At the MACE-MPA-0 (machine-learned potential) level, GeBiSbTe4 [I-4m2] shows a min. optical phonon freq. at Γ (imag. as negative) of -85.74 1/cm. At the DFT (PBE) level, trigonal Ga2PAs [#156] (constrained to the In2PAs lattice) shows a min. optical phonon freq. at Γ (imag. as negative) of 74.01 1/cm. At the DFT (PBE) level, orthorhombic rubidium tantalate [#38] shows a min. optical phonon freq. at Γ (imag. as negative) of 59.64 1/cm, an average high-frequency dielectric constant of 5.122 and a long-wavelength index of refraction (isotropic average) of 2.263. According to MACE-MPA-0 (machine-learned potential), trigonal HgCuO2 [#156] has a min. optical phonon freq. at Γ (imag. as negative) of 12.31 1/cm. At the vdW-DF-C09 level, D022 tantalum trialuminide [#139] (uniaxially strained by -2% along [001]) shows a min. optical phonon freq. at Γ (imag. as negative) of 165.1 1/cm. According to MACE-MPA-0 (machine-learned potential), monoclinic GaScO3 [#12] has a min. optical phonon freq. at Γ (imag. as negative) of 95.40 1/cm. At the DFT (LDA) level, CdI2-type tin(IV) selenide (uniaxially strained by -1.5% along [1-100]) shows a min. optical phonon freq. at Γ (imag. as negative) of 127.7 1/cm. According to MACE-MPA-0+D3(BJ) (machine-learned potential), orthorhombic Sn3Ge3N8 [#44] has a min. optical phonon freq. at Γ (imag. as negative) of 108.1 1/cm. According to DFT (PBEsol), zincblende cadmium sulphide [#216] (biaxial ε_∥ = -0.75%, (110) plane) has a min. optical phonon freq. at Γ (imag. as negative) of 236.6 1/cm. According to DFT (LDA), zinc-blende GaAs [F-43m] (+4.5% uniaxial strain along [110], other dimensions held) has a min. optical phonon freq. at Γ (imag. as negative) of 249.2 1/cm. According to PET-OMAD-S (machine-learned potential), a two-dimensional structure of indium(III) bromide has a min. optical phonon freq. at Γ (imag. as negative) of 47.38 1/cm. According to DFT (PBE), a two-dimensional structure of tantalum(IV) sulfide has a min. optical phonon freq. at Γ (imag. as negative) of 217.9 1/cm. At the rigid-ion Morse (force field) level, cubic ZrSnCa2O6 [#225] (P = 5 GPa) shows a min. optical phonon freq. at Γ (imag. as negative) of -226.3 1/cm. According to DFT (PBEsol), trigonal In4PAs2Sb [#156] has a min. optical phonon freq. at Γ (imag. as negative) of 28.75 1/cm. According to MACE-MPA-0 (machine-learned potential), orthorhombic AlInPSb [#25] (sheared by +1.5% between the [010] and [100] axes) has a min. optical phonon freq. at Γ (imag. as negative) of 66.29 1/cm. At the MACE-MPA-0 (machine-learned potential) level, tetragonal Nb2PbBaO6 [#123] shows a min. optical phonon freq. at Γ (imag. as negative) of 11.65 1/cm. According to MACE-MPA-0 (machine-learned potential), orthorhombic Sn3Ba2 [#71] has a min. optical phonon freq. at Γ (imag. as negative) of 38.23 1/cm. At the DFT (PBEsol) level, tetragonal Ti2CaBaO6 [#123] shows a min. optical phonon freq. at Γ (imag. as negative) of -132.7 1/cm, an average high-frequency dielectric constant of 6.543, a long-wavelength index of refraction (isotropic average) of 2.558 and a birefringence (n_e − n_o) of 0.008. According to Stillinger-Weber (force field), trigonal ZnHgCdS3 [#156] has a min. optical phonon freq. at Γ (imag. as negative) of 56.37 1/cm. At the DFT (LDA) level, Zn4SO7 [F-43m] shows a min. optical phonon freq. at Γ (imag. as negative) of -46.43 1/cm. According to SevenNet-l3i5 (machine-learned potential), tetragonal Si3GeSn2 [#119] (P = 2 GPa) has a min. optical phonon freq. at Γ (imag. as negative) of 74.09 1/cm. In the lab, unstrained K2NaAlF6 (Fm-3m) shows a refractive index of 1.376 (at 589 nm). At the DFT (r2SCAN) level, cubic dipotassium sodium hexafluoroaluminate [#225] ((111) plane strained biaxially by +2%, remaining dimensions unchanged) shows a min. optical phonon freq. at Γ (imag. as negative) of 51.91 1/cm, an average high-frequency dielectric constant of 1.922, a long-wavelength index of refraction (isotropic average) of 1.387 and a birefringence (n_e − n_o) of 0.000. At the GFN1-xTB (tight binding) level, orthorhombic IrRu3O8 [#65] shows a min. optical phonon freq. at Γ (imag. as negative) of 140.2 1/cm. At the PBE+D3(BJ) level, trigonal Mo2SSe3 [#156] (biaxial ε_∥ = -0.75%, (0001) plane) shows a min. optical phonon freq. at Γ (imag. as negative) of 31.93 1/cm. At the DFT (PBEsol) level, chalcopyrite-type NaPN2 (biaxial ε_∥ = -2.4%, (001) plane) shows a min. optical phonon freq. at Γ (imag. as negative) of 160.1 1/cm, an average high-frequency dielectric constant of 4.008, a long-wavelength index of refraction (isotropic average) of 2.002 and a birefringence (n_e − n_o) of 0.022. At the SevenNet-l3i5 (machine-learned potential) level, MgZnSe2 [R3m] shows a min. optical phonon freq. at Γ (imag. as negative) of 47.95 1/cm. At the DFT (PBEsol) level, tetragonal MoNbC2 [#123] shows a min. optical phonon freq. at Γ (imag. as negative) of 168.7 1/cm. According to PET-OMAD-S (machine-learned potential), GeSi3 [P-6m2] has a min. optical phonon freq. at Γ (imag. as negative) of 59.12 1/cm. At the DFT (LDA) level, WC-type tantalum monocarbide shows a min. optical phonon freq. at Γ (imag. as negative) of 512.6 1/cm. According to DFT (PBE), AlTiTaO6 [P42nm] has a min. optical phonon freq. at Γ (imag. as negative) of -40.25 1/cm, an average high-frequency dielectric constant of 5.779 and a long-wavelength index of refraction (isotropic average) of 2.404. At the GFN1-xTB (tight binding) level, trigonal AlGa2P3 [#156] (biaxial ε_∥ = +2%, (0001) plane) shows a min. optical phonon freq. at Γ (imag. as negative) of 66.73 1/cm. According to DFT (LDA), R8 germanium has a min. optical phonon freq. at Γ (imag. as negative) of 64.06 1/cm.